MACE-MPA-0 (machine-learned potential) predicts that La-123 (Ba$_2$LaCu$_3$O$_7$) has a V/N of 14.3 Å3/atom.
r2SCAN gives monoclinic TaMo$_3$N$_4$ (P2/m, No. 10) (+2.25% [001] uniaxial strain, lateral dimensions fixed) a N(E) within ~0.2 eV of E$_F$ of 0.490 states/eV per atom, an E$_{strain}$ of 12.26 meV/atom and a σ (uniaxial, tension positive) of 16.95 GPa.
PET-MAD-S 1.6 (machine-learned potential) predicts that hexagonal CuBi (P6$_3$/mmc, No. 194) (uniaxial strain ε = +1.2% along [1-100]) has a lowest zone-center optical phonon frequency (negative if imaginary) of 56.58 cm-1.
PET-OMAD-S (machine-learned potential) predicts that orthorhombic ordered Si$_{0.5}$Ge$_{0.5}$O$_2$ (Cmmm, No. 65) (uniaxial strain ε = +1.5% along [001]) has a V/N of 8.7 Å3/atom.
MACE-MPA-0 (machine-learned potential) predicts that Zr2TiMoSi8 (P2) has a K$_0$ of 168 GPa.
PBE predicts that orthorhombic Fe$_2$AgCo (Cmmm, No. 65) has a magnetization M of 1.77 Bohr magnetons per atom.
r2SCAN+D3(BJ) predicts that Mo4Se3Te5 (Pm) (at 2 GPa) has an a-axis lattice constant of 6.130 Å, a b lattice parameter of 3.397 Å, a c-axis lattice parameter of 13.16 Å, a density of 7.636 g/cm^3, an average nearest-neighbor distance of 2.633 Å and a shortest Se nearest-neighbour distance of 2.514 Å.
PBE gives rhombohedral ordered Hf$_{0.5}$Zr$_{0.5}$C (R-3m, No. 166) (under 5 GPa) a V/N of 12.5 Å3/atom.
In experiments on CsAu3S2 (P-3m1), a = 6.192, c = 5.08 Å (diffraction). PBEsol predicts that trigonal CsAu$_3$S$_2$ (P-3m1, No. 164) has an a-axis lattice constant of 6.111 Å, a c-axis lattice parameter of 5.293 Å, a density of 7.642 g/cm^3 and an average nearest-neighbor distance of 2.551 Å.
Experiment gives unstrained Ir (Fm-3m) a volume of 14.15 Å³/atom (diffraction). SevenNet-0 (machine-learned potential) predicts that fcc Ir (under biaxial strain of -0.75% in the (111) plane) has a V/N of 14.5 Å3/atom.
PET-OMat-S (machine-learned potential) gives orthorhombic Ni$_5$Al$_3$ (Cmmm, No. 65) (under biaxial strain of -2% in the (001) plane) an E$_{strain}$ of 8.489 meV/atom and an average of the two in-plane principal stresses (tension taken as positive) of -5.899 GPa.
PBEsol predicts that a 2D sheet of Sb$_2$S$_3$ (+1.2% uniaxial strain along the shortest lattice vector) has an average nearest-neighbor distance of 2.692 Å, an out-of-plane distance between the outermost atoms of 6.440 Å, a shortest S nearest-neighbour distance of 2.647 Å, a distance from S to its farthest first-shell neighbor of 2.871 Å and an in-plane transverse strain of -0.351 %.
PBEsol predicts that orthorhombic TaSbO$_5$ (Pmc2$_1$, No. 26) has an aggregate shear-wave velocity V$_S$ of 3.223 km/s and a Θ$_D$ (elastic) of 448.9 K.
Experiment gives unstrained Ge (diamond, Fd-3m) a highest zone-centre phonon of 300.7 cm⁻¹ (single crystal, 298 K, Raman scattering). Tersoff (force field) gives 4H-Ge (P63/mmc) (+1.2% biaxial strain in the (0001) plane) (remark: without LO-TO splitting) an ω$_{max}$(Γ) of 326 cm-1.
r2SCAN predicts that monoclinic CuAl$_3$ (C2/m, No. 12) (uniaxial strain ε = -1.2% along [100]) has a N(E) within ~0.2 eV of E$_F$ of 0.326 states/eV per atom.
rigid-ion Morse (force field) predicts that orthorhombic TiSiO$_4$ (Cmmm, No. 65) (under biaxial strain of +2% in the (001) plane) has a lowest zone-center optical phonon frequency (negative if imaginary) of 115.5 cm-1.
PET-OMAD-S (machine-learned potential) predicts that W2AuAl5 (P4/mmm) (at 5 GPa) has a V/N of 14.8 Å3/atom.
PBE gives NiAs-type MoN (P6$_3$/mmc, No. 194) a N(E) within ~0.2 eV of E$_F$ of 0.814 states/eV per atom and an average band velocity magnitude at E$_F$ of 3.582 10⁵ m/s.
PBEsol predicts that B2 ScRu (+3% [110] uniaxial strain, lateral dimensions fixed) (remark: without LO-TO splitting) has an ω$_{max}$(Γ) of 216 cm-1.
PBE+D4 predicts that InTe (P-6m2) (+1.5% biaxial strain in the (0001) plane, other dimensions held) has an E$_{strain}$ of 3.472 meV/atom and an average of the two in-plane principal stresses (tension taken as positive) of 0.922 GPa.
Experimentally, unstrained CdSe (sphalerite, F-43m) has a band gap of 1.7 eV (300 K, direct). PBEsol gives zinc-blende CdSe (F-43m, No. 216) (under biaxial strain of +1.5% in the (111) plane, other dimensions fixed) a calculated direct band gap of 0.377 eV.
PBEsol gives cubic AlBSF$_4$ (F-43m, No. 216) a density of 3.005 g/cm^3, an average nearest-neighbor distance of 1.816 Å, an a-axis lattice constant of 6.857 Å and a ⟨d$_{NN}$⟩ (Al site, 16-fold coordination) of 2.885 Å.
SCAN gives defect chalcopyrite HgGa$_2$S$_4$ (uniaxial strain ε = -1% along [001]) a hole effective mass (harmonic mean over directions) of 0.414 m_e.
In experiments on unstrained AgInSe2 (I-42d), the volume is 27.27 Å³/atom (diffraction). PET-OMat-S (machine-learned potential) predicts that rhombohedral AgInSe$_2$ (R-3m, No. 166) (uniaxial strain ε = +2.4% along [1-100]) has a V/N of 23.4 Å3/atom.